Iron replacing molybdenum in ordered W0.5Mo0.5Te2 (P-6m2, No. 187) (1/4 substitution) was studied in MACE-MPA-0 (machine-learned potential) (remark: doubtful: it includes the strain energy of another functional's geometry), where its ΔE_sub equals 1.43 eV.

Within GGA-PBEsol, the (0001) face of trivanadium tetrasulfide (V3S4) (P63/m, No. 176) (8.0-Å-thick slab) is found to have a specific surface energy of 1.13 J m⁻².

The (100) surface of rutile TiO2 (P42/mnm) (4.6 Å film) was studied in WC, where its electron affinity χ equals 4.91 eV. In experiments on TiO2 (rutile, P42/mnm), the electron affinity is 3.9 eV (approximate).

Within GGA-PBEsol, MnFeTi2O6 (R3, No. 146) (remark: not the ground state; doubtful: the average over energy may be far from the value at the Fermi level itself, and can even change the other way) is found to have a near-Fermi-level density of states (DOS, window half-width ≈ 0.4 eV) of 0.456 states/eV per atom and a spin polarisation of the electronic states near the Fermi level of -57.56 %.

The (010) surface of ZrTi7N4 (Amm2) (3.5 Å film) was studied in revPBE (remark: doubtful: it includes the strain energy of another functional's geometry), where its specific surface energy equals 2.27 J m⁻².

a (11-20)-oriented Ge3Si2C3 surface (P3m1, No. 156) (4.9-Å-thick slab) was studied in GGA-PBE, where its work function Φ equals 4.51 eV.

Sb2SSeTe (R3m, No. 160) was studied in HSE06@PBE, where its computed bandgap energy equals 0.64 eV.

Within r²SCAN, NbW2ZrSi4 (Pm, No. 6) is found to have a near-Fermi-level density of states (DOS, window half-width ≈ 0.4 eV) of 0.491 states/eV per atom.

MgZnO2 (R-3m) was studied in GGA-PBE, where its computed bandgap energy equals 2.59 eV. Measurements on MgZnO2 (alloy, P63mc) find a band gap of 4.5 eV (film).

Within PET-OMat-S (machine-learned potential), MnFe3 (Cmmm, No. 65) is found to have an atomic volume of 11.3 Å³/atom.

Within GGA-PBEsol, a neutral titanium-on-nickel antisite in TiNiSi2 (Pmmn, No. 59) (vs. pure elements, 32 atoms/cell) is found to have a ΔEf of 0.59 eV.

B2CSe (R3m, No. 160) was studied in GGA-PBE (remark: doubtful), where its me* equals 0.50 m0.

Bromine replacing tellurium (next to 2 Ag and 4 Sc) in NaAgSc2Te4 (P4/mmm, No. 123) (1/16 substitution) was studied in r²SCAN, where its lattice parameter a equals 5.993 Å, its unit-cell parameter c equals 5.925 Å, its ⟨dNN⟩ (dopant site, 6-fold coordination) equals 3.091 Å and its atomic volume change ΔΩ/Ω0 equals -0.094 %.

Within GGA-PBE, a (11-20)-oriented Hf2PtNiGe2 surface (R3m, No. 160) (4.2-Å-thick slab) is found to have an ionisation energy of 4.05 eV.

A sheet of Ga2TeSe (P3m1) (1 layer) was studied in LDA, where its heat of formation equals -0.37 eV atom⁻¹.

HfZr2N3 (P-3m1, No. 164) was studied in PBE+SOC, where its near-Fermi-level density of states (DOS, window half-width ≈ 0.4 eV) equals 0.304 states/eV per atom.

Within GGA-PBE, the (010) surface of Ba2LaNbO6 (C2/m) (6.1 Å film) is found to have an electron affinity χ of 2.35 eV.

a (10-11)-oriented Ga3Ge2 surface (R-3m, No. 166) (5.3-Å-thick slab) was studied in GGA-PBE, where its mean distance to the closest neighbouring atom equals 2.679 Å, its extent of the slab's atomic coordinates along the surface normal equals 2.531 Å and its smallest interatomic separation equals 2.631 Å.

MgGeAsP (I212121, No. 24) was studied in PBE+D3(BJ) (remark: doubtful: it includes the strain energy of another functional's geometry), where its enthalpy of mixing ΔH_mix from the I-42d end members MgGeP2 and MgGeAs2 equals 4.292 meV per atom.

Within PBE+D3(BJ), Au (Im-3m) is found to have an average Fermi velocity of 14.13 10⁵ m/s.

Within LDA, Sn3SSe5 (R3) is found to have a directionally averaged hole effective mass (harmonic mean) of 0.511 m0.

tavorite LiHFePO5 was studied in GGA-PBE (remark: not the ground state), where its lattice parameter a equals 5.167 Å, its lattice parameter b equals 5.424 Å and its unit-cell parameter c equals 7.433 Å. Experimentally, LiHFePO5 (P-1) has a = 5.351, b = 7.288, c = 5.117 Å (single crystal, 293 K, single-crystal X-ray diffraction, on the paper's own axes).

Within GGA-PBEsol, a neutral missing tellurium atom (site 2 of 4) in a sheet of Sb4AsTe4Br (20-atom simulation cell) is found to have a thickness between the outermost atoms of 7.428 Å, a mean radial shift ⟨Δr⟩ of the defect's first neighbours (negative if inward) of -0.189 Å and a maximum change in position of a host atom of 0.792 Å.

Within PET-OMat-S (machine-learned potential), a (1 1 0)-oriented MnFeNi surface (I4mm, No. 107) (6.9-Å-thick slab) (remark: not the ground state) is found to have a specific surface energy of 2.31 J m⁻².

The (1 1 0) face of zircon-type calcium chromate(VI) (5.2-Å-thick slab) was studied in GGA-PBE (remark: doubtful), where its ionisation energy equals 7.49 eV.

Within GGA-PBEsol, neutral interstitial hydrogen in calcium metavanadate (CaV2O6) (C2/m, No. 12) (vs. pure elements, 27 atoms/cell) is found to have a ΔEf of -0.04 eV.

Within LDA, CoNi (P-6m2, No. 187) is found to have a total magnetic moment per atom of 1.10 μ_B/atom. In experiments on CoNi (alloy, Fm-3m), the saturation moment per atom is 1.235 μB (magnetic induction).

Within HSE06@PBE, nitrogen replacing oxygen (next to 2 Ge and 1 Sn) in ZrSnGeSiO8 (Pm, No. 6) (12.5% N doping) is found to have a computed largest spacing between adjacent energy levels near the Fermi level of 2.742 eV, a computed energy of the lowest unoccupied state relative to the highest occupied state of 2.742 eV, a total spin moment per cell of 1 μB and a largest single-site spin moment (m_max) of 0.309 μB.

Within GGA-PBEsol, a (0 0 1)-oriented orthorhombic lanthanum lutetium oxide surface (11.6-Å-thick slab) is found to have a mean distance to the closest neighbouring atom of 2.202 Å, an extent of the slab's atomic coordinates along the surface normal of 10.22 Å and a smallest interatomic separation of 2.076 Å.

Within LDA, a (11-20)-oriented CSi2 surface (P3m1, No. 156) (8.0-Å-thick slab) is found to have a work function Φ of 4.77 eV.

Within LDA, TiGeO4 (I41/a) (remark: doubtful: it includes the strain energy of another functional's geometry) is found to have a heat of formation of -2.68 eV atom⁻¹.

Within GGA-PBEsol, a (11-20)-oriented ordered Cs0.5K0.5Br surface (R-3m, No. 166) (9.9-Å-thick slab) is found to have a computed smallest valence-to-conduction band gap at the same k-point of 3.789 eV.